Calculated properties

At the GGA-PBEsol level, MgCd2ZnSe4 in Amm2 (-2.4% [100] uniaxial strain) (remark: doubtful) shows a ⟨ε∞⟩ of 6.988 and an orientationally averaged refractive index in the long-wavelength limit of 2.643.
According to GGA-PBE, Pb2SnTi3O9 in P4/mmm has a theoretical band-gap energy of 1.28 eV.
At the revPBE level, TiWNi2 in P4/mmm (remark: doubtful) shows a magnetic moment of 0.00 μ_B/atom.
At the rev-vdW-DF2 level, SiH in P-3m1 shows an electron effective mass of 0.31 m0.
According to r²SCAN+D3(BJ), WNbS4 in P-6m2 has a formation energy of -1.12 eV atom⁻¹.
At the GGA-PBEsol level, Na2PdI6 in I4/mmm shows a formation energy of -0.76 eV atom⁻¹.
According to GGA-PBE, IrPt2NiSi4 in Pm (+0.75% equibiaxial strain in (100)) has a DOS within ~0.2 eV of EF of 0.266 states/eV per atom, a strain energy per atom of 1.547 meV per atom and an average in-plane stress (σxx + σyy)/2 (tensile > 0) of 2.420 GPa.
At the GGA-PBE level, HfZrO4 in P-4m2 (at a pressure of 3 GPa) shows a low-frequency dielectric constant of 76.5. In the lab, Hf0.5Zr0.5O2 (alloy, mixed orthorhombic/tetragonal) shows a static permittivity of 36 (298 K, 10 nm ALD film, oxygen-rich (10 s ozone dose), 1 kHz, zero bias, small-signal capacitance).
At the MACE-MPA-0 (machine-learned potential) level, FeCo3 in P4/mmm (+2% biaxial strain in the (001) plane, other dimensions held) (remark: doubtful: it relaxed to a cell whose proportions differ from the given one's by over 8%) shows a strain energy per atom of 9.481 meV per atom and an average in-plane stress (σxx + σyy)/2 (tensile > 0) of 6.607 GPa.
At the DFT-LDA level, a two-dimensional (2D) nanosheet of GeSb2Se4 (biaxially strained in plane by +1.6%) (remark: doubtful) shows a vacuum work function of 5.25 eV.
At the HSE06@PBE level, KLaBiTaO6 in P4mm shows a theoretical minimum vertical band gap of 3.000 eV.
According to GGA-PBE, double perovskite Ba2ZnMoO6 (at a pressure of 4 GPa) (remark: doubtful) has a low-frequency dielectric constant of 35.1.
At the GGA-PBE level, 2H-AgInO2 in P63/mmc (-1% biaxial strain in the (0001) plane) shows a theoretical minimum vertical band gap of 0.905 eV. Experimentally, unstrained AgInO2 (3-layer polytype, R-3m) has a smallest direct gap of 3.0 eV (powder, diffuse reflectance).
According to DFT-LDA, LiC in Immm (-0.75% equibiaxial strain in (100)) has a theoretical band-gap energy of 3.10 eV.
At the GGA-PBE level, CaMn2Sb2 in P-3m1 (remark: doubtful) shows a DOS within ~0.2 eV of EF of 0.276 states/eV per atom.
According to GGA-PBEsol, NaYGe2O6 in P4/mmm (at a pressure of 16 GPa) (remark: doubtful) has a hole effective mass (harmonic mean over directions) of 1.840 m0.
According to r²SCAN+D3(BJ), Bi2Sb2S3Se3 in R3m (at a pressure of 4 GPa) has a theoretical band-gap energy of 0.41 eV.
At the HSE06@PBE level, GeSi3O8 in C2/m shows a theoretical band-gap energy of 5.54 eV.
According to GGA-PBE, PdNi in P-6m2 (ferromagnetic (0001) planes stacked antiferromagnetically) has a magnetic moment of 0.00 μ_B/atom.
According to GGA-PBEsol, B2 CdLa has a C44 of 36.04 GPa, a Hill-averaged Poisson ratio of 0.338, a longitudinal acoustic velocity (polycrystalline average) of 3.198 km/s, a polycrystalline transverse sound velocity of 1.584 km/s and a θD^el of 172.6 K.
According to GGA-PBEsol, SrGa2 in P6/mmm (+0.8% [1-100] uniaxial strain) has a DOS within ~0.2 eV of EF of 0.456 states/eV per atom, an average Fermi velocity of 5.436 10⁵ m/s, a strain energy per atom of 0.517 meV per atom and a uniaxial stress (tension positive) of 0.863 GPa.
At the SevenNet-l3i5 (machine-learned potential) level, CsPbHBr2 in P4/mmm (remark: without LO-TO splitting) shows an ω_max(Γ) of 554 cm^-1.
At the PBE0 level, In3Ga4AlAs8 in Pm (remark: doubtful: the step to a band edge, which was taken from another method's bands, may not hold here) shows a theoretical minimum vertical band gap of 1.282 eV.
At the MACE-MPA-0+D3(BJ) (machine-learned potential) level, MgZnGe2O6 in R3 shows a lowest optical phonon frequency at Γ (imaginary shown as negative) of 135.2 cm^-1.
At the GGA-PBE level, a two-dimensional (2D) nanosheet of WMoS4 shows a theoretical band-gap energy of 1.60 eV.
According to GGA-PBEsol, Mg2In3As3 in P4mm has a cell volume per atom of 21.6 A^3/atom.
At the SevenNet-l3i5 (machine-learned potential) level, Ba2SrSn3O9 in P-3m1 shows a K0 of 140 GPa.
At the LAK level, PtMn in P4/mmm (at 10 GPa, starting from the P4/mmm structure) shows a DOS within ~0.2 eV of EF of 0.301 states/eV per atom, an average Fermi velocity of 8.511 10⁵ m/s, a spin polarization around the Fermi energy of -26.76 % and a max. atomic spin moment ms of 4.022 Bohr magnetons. When PtMn (P4/mmm) at ambient pressure is measured, the ordered moment is 4.3 μB (powder, for Mn, 295 K, neutron diffraction).
At the GGA-PBEsol level, GaAl2As3 in Imm2 (+3% equibiaxial strain in (001)) shows an electron effective mass of 0.07 m0.
According to PET-OMat-S (machine-learned potential), Mn3Fe5 in Im-3m has a K0 of 210 GPa.
At the GGA-PBEsol level, SnSi3C4 in Amm2 (-0.8% [100] uniaxial strain) shows a theoretical minimum vertical band gap of 1.212 eV.
According to PBE+D3, GaBP2 in P3m1 (+1% equibiaxial strain in (0001)) has a theoretical band-gap energy of 0.44 eV.